First-principles data

Calculations on Pt$_{6}$Ga$_{8}$Ge (space group R$\bar{3}$, no. 148) with PET-OMAD-S (machine-learned potential) yield a G$_{Hill}$ of 40.20 GPa, a Young's modulus (Voigt–Reuss–Hill average) of 110.1 GPa, an elastic tensor component C$_{11}$ of 183.6 GPa, an elastic tensor component C$_{12}$ of 106.7 GPa, an elastic tensor component C$_{13}$ of 117.5 GPa and an elastic tensor component C$_{33}$ of 225.9 GPa.
With PET-OMat-S (machine-learned potential), we obtain for Sc$_{4}$Rh$_{2}$NiGa (space group R$\bar{3}$m, no. 166) a G$_{Hill}$ of 36.05 GPa, a Young's modulus (Voigt–Reuss–Hill average) of 97.60 GPa, an elastic tensor component C$_{11}$ of 167.3 GPa, an elastic tensor component C$_{12}$ of 89.86 GPa, an elastic tensor component C$_{13}$ of 78.05 GPa and an elastic tensor component C$_{33}$ of 174.2 GPa.
With SevenNet-l3i5 (machine-learned potential), we obtain for Ca4Mg (space group P-421c) a G$_{Hill}$ of 10.47 GPa, a Young's modulus (Voigt–Reuss–Hill average) of 25.81 GPa, an elastic tensor component C$_{11}$ of 29.59 GPa, an elastic tensor component C$_{12}$ of 7.45 GPa, an elastic tensor component C$_{13}$ of 10.11 GPa and an elastic tensor component C$_{33}$ of 30.53 GPa.
Calculations on WRh2Co (space group Ama2) with PET-OMat-S (machine-learned potential) yield a G$_{Hill}$ of 133.9 GPa, a Young's modulus (Voigt–Reuss–Hill average) of 344.1 GPa, a Hill-averaged Poisson ratio of 0.285, a polycrystalline longitudinal sound velocity of 5.690 km/s, a speed of sound (shear waves, polycrystal) of 3.120 km/s and a θ$_{D}$ from the mean sound velocity of 434.5 K.
With PET-OMat-S+D3(BJ) (machine-learned potential), we obtain for ordered In0.25Ga0.25Al0.5P0.5Sb0.25As0.25 (space group Cm) a G$_{Hill}$ of 27.59 GPa, a Young's modulus (Voigt–Reuss–Hill average) of 72.32 GPa, an ω$_{max}$(Γ) of the simulation cell of 402.4 1/cm, a mixing energy relative to InGaAl$_{2}$P$_{2}$Sb$_{2}$ and InGaAl$_{2}$P$_{2}$As$_{2}$ in the Cm structure of 16.52 meV atom⁻¹, a Hill-averaged Poisson ratio of 0.310 and an empirically estimated Vickers hardness of 4.167 GPa.
With r2SCAN, we obtain for RbNaCdTe$_{2}$ (space group Cccm, no. 66) a G$_{Hill}$ of 6.08 GPa, a Young's modulus (Voigt–Reuss–Hill average) of 16.11 GPa, a Hill-averaged Poisson ratio of 0.326, a polycrystalline longitudinal sound velocity of 2.324 km/s, a speed of sound (shear waves, polycrystal) of 1.180 km/s and a θ$_{D}$ from the mean sound velocity of 119.0 K.
With EAM (force field), we obtain for W$_{3}$Ta$_{2}$MoAl$_{2}$ (space group Pm, no. 6) a G$_{Hill}$ of 93.01 GPa, a Young's modulus (Voigt–Reuss–Hill average) of 246.4 GPa, an ω$_{max}$(Γ) of the simulation cell of 284.6 1/cm, a mixing energy relative to W$_{3}$Mo$_{3}$Al$_{2}$ and W$_{3}$Ta$_{3}$Al$_{2}$ in the Pmm2 structure of -6.735 meV atom⁻¹, a Hill-averaged Poisson ratio of 0.325 and a polycrystalline longitudinal sound velocity of 5.283 km/s.
With SevenNet-0 (machine-learned potential), we obtain for CaRu$_{2}$S$_{5}$O (space group Cm, no. 8) a G$_{Hill}$ of 26.20 GPa, a Young's modulus (Voigt–Reuss–Hill average) of 70.66 GPa, an ω$_{max}$(Γ) of the simulation cell of 547.4 1/cm, a Hill-averaged Poisson ratio of 0.348, a polycrystalline longitudinal sound velocity of 5.092 km/s and a speed of sound (shear waves, polycrystal) of 2.457 km/s.
Calculations on Mo$_{5}$S$_{6}$Se$_{4}$ (space group Cm, no. 8) with rVV10 yield a G$_{Hill}$ of 32.62 GPa, a Young's modulus (Voigt–Reuss–Hill average) of 81.30 GPa and a Hill-averaged Poisson ratio of 0.246.
Calculations on SrRh$_{2}$SiGe (space group P4/nmm, no. 129) with PBEsol yield a G$_{Hill}$ of 47.14 GPa, a Young's modulus (Voigt–Reuss–Hill average) of 125.9 GPa, an elastic tensor component C$_{11}$ of 183.5 GPa, an elastic tensor component C$_{12}$ of 109.6 GPa, an elastic tensor component C$_{13}$ of 100.3 GPa and an elastic tensor component C$_{33}$ of 163.3 GPa.
Calculations on Co6BSiGe (space group P-6) with SevenNet-0 (machine-learned potential) (remark: doubtful: it relaxed to a cell whose proportions differ from the given one's by over 8%) yield a G$_{Hill}$ of 72.55 GPa, a Young's modulus (Voigt–Reuss–Hill average) of 196.7 GPa, an ω$_{max}$(Γ) of the simulation cell of 559.5 1/cm, a mixing energy relative to Co$_{6}$BSi$_{2}$ and Co$_{6}$BGe$_{2}$ in the P$\bar{6}$2m structure of 2.111 meV atom⁻¹, a Hill-averaged Poisson ratio of 0.355 and a polycrystalline longitudinal sound velocity of 6.296 km/s.
With PET-MAD-S 1.6 (machine-learned potential), we obtain for NaTlS$_{2}$ (space group C2/m, no. 12) a G$_{Hill}$ of 12.06 GPa, a Young's modulus (Voigt–Reuss–Hill average) of 33.41 GPa, a Hill-averaged Poisson ratio of 0.385, a polycrystalline longitudinal sound velocity of 3.444 km/s, a speed of sound (shear waves, polycrystal) of 1.487 km/s and a θ$_{D}$ from the mean sound velocity of 178.0 K.
With MACE-MPA-0 (machine-learned potential), we obtain for La$_{2}$Ag$_{4}$AlCdIn$_{2}$ (space group P4mm, no. 99) a G$_{Hill}$ of 9.32 GPa, a Young's modulus (Voigt–Reuss–Hill average) of 26.58 GPa, an ω$_{max}$(Γ) of the simulation cell of 246.9 1/cm, a Hill-averaged Poisson ratio of 0.426, a polycrystalline longitudinal sound velocity of 3.137 km/s and a speed of sound (shear waves, polycrystal) of 1.127 km/s.
Calculations on MgAg$_{2}$SnTeSe$_{3}$ (space group Cm, no. 8) with SevenNet-l3i5 (machine-learned potential) yield a G$_{Hill}$ of 11.84 GPa, a Young's modulus (Voigt–Reuss–Hill average) of 32.42 GPa, an ω$_{max}$(Γ) of the simulation cell of 252.0 1/cm, a mixing energy relative to MgAg$_{2}$SnTe$_{4}$ and MgAg$_{2}$SnSe$_{4}$ in the I$\bar{4}$2m structure of 7.067 meV atom⁻¹, a Hill-averaged Poisson ratio of 0.369 and a polycrystalline longitudinal sound velocity of 3.369 km/s.
Calculations on Pd$_{5}$PtAl$_{2}$ (space group I4/mmm, no. 139) with MACE-MPA-0 (machine-learned potential) yield a G$_{Hill}$ of 60.85 GPa, a Young's modulus (Voigt–Reuss–Hill average) of 161.9 GPa, an ω$_{max}$(Γ) of the simulation cell of 235.5 1/cm, a Hill-averaged Poisson ratio of 0.330, a polycrystalline longitudinal sound velocity of 4.721 km/s and a speed of sound (shear waves, polycrystal) of 2.377 km/s.
With PET-OMat-S (machine-learned potential), we obtain for Rh3CuZn2 (space group Cmmm) a G$_{Hill}$ of 61.91 GPa, a Young's modulus (Voigt–Reuss–Hill average) of 165.8 GPa, a Hill-averaged Poisson ratio of 0.339, a polycrystalline longitudinal sound velocity of 4.983 km/s, a speed of sound (shear waves, polycrystal) of 2.457 km/s and a θ$_{D}$ from the mean sound velocity of 344.3 K.
With PET-OMat-S (machine-learned potential), we obtain for MgGa$_{2}$Al$_{2}$ (space group I4/mmm, no. 139) a G$_{Hill}$ of 14.44 GPa, a Young's modulus (Voigt–Reuss–Hill average) of 39.94 GPa, an elastic tensor component C$_{11}$ of 75.28 GPa, an elastic tensor component C$_{12}$ of 44.05 GPa, an elastic tensor component C$_{13}$ of 41.13 GPa and an elastic tensor component C$_{33}$ of 114.5 GPa.
Calculations on Si$_{5}$CGe$_{4}$ (space group Cm, no. 8) with PET-MAD-S 1.6 (machine-learned potential) yield a G$_{Hill}$ of 61.15 GPa, a Young's modulus (Voigt–Reuss–Hill average) of 150.2 GPa, a Hill-averaged Poisson ratio of 0.228, an empirically estimated Vickers hardness of 9.234 GPa, a polycrystalline longitudinal sound velocity of 6.662 km/s and a speed of sound (shear waves, polycrystal) of 3.955 km/s.
Calculations on Ru2Co4PtGeSi4 (space group I4mm) with MACE-MPA-0 (machine-learned potential) yield a G$_{Hill}$ of 70.99 GPa, a Young's modulus (Voigt–Reuss–Hill average) of 191.0 GPa, an ω$_{max}$(Γ) of the simulation cell of 365.9 1/cm, a mixing energy relative to RuCo$_{2}$GeSi$_{2}$ and RuCo$_{2}$PtSi$_{2}$ in the P4mm structure of -38.73 meV atom⁻¹, a Hill-averaged Poisson ratio of 0.345 and a polycrystalline longitudinal sound velocity of 5.637 km/s.
With SevenNet-l3i5 (machine-learned potential), we obtain for TaWGe$_{2}$Si$_{2}$ (space group P4/mmm, no. 123) a G$_{Hill}$ of 86.22 GPa, a Young's modulus (Voigt–Reuss–Hill average) of 224.5 GPa, an elastic tensor component C$_{11}$ of 264.9 GPa, an elastic tensor component C$_{12}$ of 166.1 GPa, an elastic tensor component C$_{13}$ of 107.9 GPa and an elastic tensor component C$_{33}$ of 414.6 GPa.
With PET-MAD-S 1.6 (machine-learned potential), we obtain for Mg$_{3}$Sc$_{4}$Al (space group P4/mmm, no. 123) a G$_{Hill}$ of 37.23 GPa, a Young's modulus (Voigt–Reuss–Hill average) of 91.26 GPa, an elastic tensor component C$_{11}$ of 78.91 GPa, an elastic tensor component C$_{12}$ of 44.37 GPa, an elastic tensor component C$_{13}$ of 44.24 GPa and an elastic tensor component C$_{33}$ of 75.82 GPa.
With SevenNet-0 (machine-learned potential), we obtain for Ga$_{3}$AlAs$_{3}$Sb (space group R3m, no. 160) a G$_{Hill}$ of 23.38 GPa, a Young's modulus (Voigt–Reuss–Hill average) of 61.38 GPa, an elastic tensor component C$_{11}$ of 88.02 GPa, an elastic tensor component C$_{12}$ of 38.52 GPa, an elastic tensor component C$_{13}$ of 35.00 GPa and an elastic tensor component C$_{33}$ of 98.00 GPa.
Calculations on Y$_{4}$TaN$_{5}$ (space group I4, no. 79) with PET-OMat-S (machine-learned potential) yield a G$_{Hill}$ of 115.5 GPa, a Young's modulus (Voigt–Reuss–Hill average) of 275.8 GPa, an elastic tensor component C$_{11}$ of 347.5 GPa, an elastic tensor component C$_{12}$ of 87.34 GPa, an elastic tensor component C$_{13}$ of 70.71 GPa and an elastic tensor component C$_{33}$ of 228.1 GPa.
With r2SCAN, we obtain for BaSeP$_{2}$O$_{8}$ (space group C2/m, no. 12) a G$_{Hill}$ of 40.30 GPa, a Young's modulus (Voigt–Reuss–Hill average) of 100.7 GPa, a Hill-averaged Poisson ratio of 0.249, a polycrystalline longitudinal sound velocity of 5.449 km/s, a speed of sound (shear waves, polycrystal) of 3.150 km/s and a θ$_{D}$ from the mean sound velocity of 433.6 K.
With PBEsol, we obtain for GaAl$_{3}$BAs$_{5}$ (space group R3m, no. 160) a G$_{Hill}$ of 43.08 GPa, a Young's modulus (Voigt–Reuss–Hill average) of 109.0 GPa, an elastic tensor component C$_{11}$ of 135.1 GPa, an elastic tensor component C$_{12}$ of 48.15 GPa and an elastic tensor component C$_{13}$ of 40.91 GPa.
With EAM (force field), we obtain for Pt$_{3}$Cu$_{4}$ (space group R3, no. 146) a G$_{Hill}$ of 44.91 GPa, a Young's modulus (Voigt–Reuss–Hill average) of 124.2 GPa, an elastic tensor component C$_{11}$ of 261.1 GPa, an elastic tensor component C$_{12}$ of 144.7 GPa, an elastic tensor component C$_{13}$ of 125.8 GPa and an elastic tensor component C$_{33}$ of 276.6 GPa.
Calculations on HfCrFeAl (space group F$\bar{4}$3m, no. 216) with PBEsol yield a G$_{Hill}$ of 98.33 GPa, a Young's modulus (Voigt–Reuss–Hill average) of 246.3 GPa, an elastic tensor component C$_{11}$ of 275.2 GPa, an elastic tensor component C$_{12}$ of 110.9 GPa, an elastic tensor component C$_{44}$ of 110.9 GPa and a largest local magnetic moment (spin contribution) of 2.534 μB.
Calculations on Ta$_{4}$Mo$_{3}$ (space group R3m, no. 160) with SevenNet-0 (machine-learned potential) yield a G$_{Hill}$ of 33.09 GPa, a Young's modulus (Voigt–Reuss–Hill average) of 94.65 GPa, an elastic tensor component C$_{11}$ of 270.2 GPa, an elastic tensor component C$_{12}$ of 210.0 GPa, an elastic tensor component C$_{13}$ of 198.7 GPa and an elastic tensor component C$_{33}$ of 282.6 GPa.
With PET-OMAD-S (machine-learned potential), we obtain for HfTiBi (space group Pnma, no. 62) a G$_{Hill}$ of 50.59 GPa, a Young's modulus (Voigt–Reuss–Hill average) of 131.6 GPa, a Hill-averaged Poisson ratio of 0.301, a polycrystalline longitudinal sound velocity of 3.918 km/s, a speed of sound (shear waves, polycrystal) of 2.091 km/s and a θ$_{D}$ from the mean sound velocity of 252.8 K.
With MACE-MPA-0 (machine-learned potential), we obtain for In$_{5}$GaP$_{4}$Sb$_{2}$ (space group Cm, no. 8) a G$_{Hill}$ of 23.67 GPa, a Young's modulus (Voigt–Reuss–Hill average) of 62.14 GPa, an ω$_{max}$(Γ) of the simulation cell of 316.7 1/cm, a mixing energy relative to Ga$_{3}$P$_{2}$Sb and In$_{3}$P$_{2}$Sb in the Cm structure of 3.506 meV atom⁻¹, a Hill-averaged Poisson ratio of 0.313 and an empirically estimated Vickers hardness of 3.574 GPa.
With PET-OMat-S (machine-learned potential), we obtain for Nb$_{2}$VGe$_{6}$ (space group C222, no. 21) a G$_{Hill}$ of 88.72 GPa, a Young's modulus (Voigt–Reuss–Hill average) of 219.4 GPa, an ω$_{max}$(Γ) of the simulation cell of 261.0 1/cm, a Hill-averaged Poisson ratio of 0.236, a polycrystalline longitudinal sound velocity of 5.760 km/s and a speed of sound (shear waves, polycrystal) of 3.384 km/s.
In experiments on Sc2Si2O7 (C2/m), the Young's modulus is 229 GPa (beta (type C), ceramic, 300 K, nanoindentation). With r2SCAN, we obtain for thortveitite (Sc2Si2O7) (space group C2/m) a G$_{Hill}$ of 78.22 GPa, a Young's modulus (Voigt–Reuss–Hill average) of 203.8 GPa, a Hill-averaged Poisson ratio of 0.303, a polycrystalline longitudinal sound velocity of 9.063 km/s, a speed of sound (shear waves, polycrystal) of 4.819 km/s and a θ$_{D}$ from the mean sound velocity of 708.9 K.